{"compound": "AgS₃SnTl", "space_group": "Cmcm, no. 63", "method": "MS-B86bl", "V/N [Å3/atom]": 24.9}
{"compound": "RuSn₃Sr", "space_group": "I4mm, no. 107", "method": "PBEsol", "V/N [Å3/atom]": 25.2}
{"compound": "CrAu3", "space_group": "P63/mmc", "system": "spins parallel", "method": "BLYP", "V/N [Å3/atom]": 18.9}
{"compound": "La₃N₂Sn", "space_group": "I4/mmm, no. 139", "method": "AM05", "V/N [Å3/atom]": 24.3}
{"compound": "BiHgNaSr", "space_group": "F-43m, no. 216", "system": "(001) plane strained biaxially by -1.5%", "method": "HSE06", "V/N [Å3/atom]": 30.4}
{"compound": "Ag₃P₁₁", "space_group": "Cm, no. 8", "system": "under an applied pressure of 1.5 GPa", "experiment": "Ag3P11 (Cm) at ambient pressure: volume = 20.31 Å³/atom (diffraction)", "method": "PBEsol", "V/N [Å3/atom]": 19.4}
{"compound": "PdSBr", "space_group": "C2/m", "method": "r2SCAN+rVV10", "V/N [Å3/atom]": 22.8}
{"compound": "Ga₂MgSe₄", "space_group": "R3m, no. 160", "method": "r²SCAN", "V/N [Å3/atom]": 22.8}
{"compound": "chalcopyrite CdSiAs2", "space_group": "I-42d", "system": "-2.25% biaxial strain in the (100) plane", "method": "PBEsol", "V/N [Å3/atom]": 23.2}
{"compound": "Cu₆S₈SnTe", "space_group": "F-43m, no. 216", "method": "PBEsol", "V/N [Å3/atom]": 18.7}
{"compound": "ordered SrMg₀.₂₅Zn₀.₇₅Ge", "space_group": "Imm2, no. 44", "method": "PBEsol", "V/N [Å3/atom]": 24.4}
{"compound": "Al₂C₂Ta", "space_group": "Imm2, no. 44", "method": "r²SCAN", "V/N [Å3/atom]": 11.8}